Simulation summary

With DFT-PBEsol, we obtain for Ca2NbO4 [I4/mmm] an atomic volume of 13.3 Å3/atom.
Calculations on W3Mo3Pt2 [P-4m2] (-2.4% biaxial strain in the (001) plane) with DFT-PBEsol yield an atomic volume of 15.0 Å3/atom.
Calculations on HfTe8Ti2Zr [P2/m] (-2.25% uniaxial strain parallel to [100]) with rev-vdW-DF2 yield an atomic volume of 27.9 Å3/atom.
In experiments on As3Cd2I (C2/c), the volume is 26.35 Å³/atom (diffraction). With DFT-PBEsol, we obtain for As3Cd2I [C2/c] an atomic volume of 26.3 Å3/atom.
With DFT-r2SCAN, we obtain for C2LiSe2 [C2/m] an atomic volume of 21.1 Å3/atom.
Calculations on Lu2S3 [R-3m] with r²SCAN+D3(BJ) yield an atomic volume of 25.0 Å3/atom.
Calculations on AsBi4Sc5 [Immm] with PET-OMat-S (machine-learned potential) yield an atomic volume of 26.1 Å3/atom.
Measurements on unstrained IrTi (P4/mmm) find a volume of 15.21 Å³/atom (diffraction). Calculations on L10 IrTi (-0.8% uniaxial strain parallel to [110]) with DFT-r2SCAN yield an atomic volume of 14.8 Å3/atom.
Calculations on Cu2HgO3 [C2/m] with DFT-PBEsol yield an atomic volume of 11.6 Å3/atom.
Calculations on ZrSiS4 [I41/amd] (at 4 GPa) with PET-OMat-S (machine-learned potential) yield an atomic volume of 20.6 Å3/atom.
Calculations on Ge2SeTe [Cm] (biaxially strained by +3% in the (001) plane) with DFT-HSE06 yield an atomic volume of 26.3 Å3/atom.
With r²SCAN+rVV10, we obtain for GeS6Sn2 [P-3m1] an atomic volume of 21.9 Å3/atom.
Calculations on NiTa [Pm-3m] with DFT-r2SCAN yield an atomic volume of 14.3 Å3/atom.
With DFT-r2SCAN, we obtain for Ag2Al3NbW2 [Pmm2] (at a pressure of 3 GPa) an atomic volume of 15.8 Å3/atom.
Calculations on V3W4 [R-3] with DFT-PBEsol yield an atomic volume of 14.4 Å3/atom.
Calculations on CaNPt [P42/mmc] with LAK yield an atomic volume of 17.5 Å3/atom.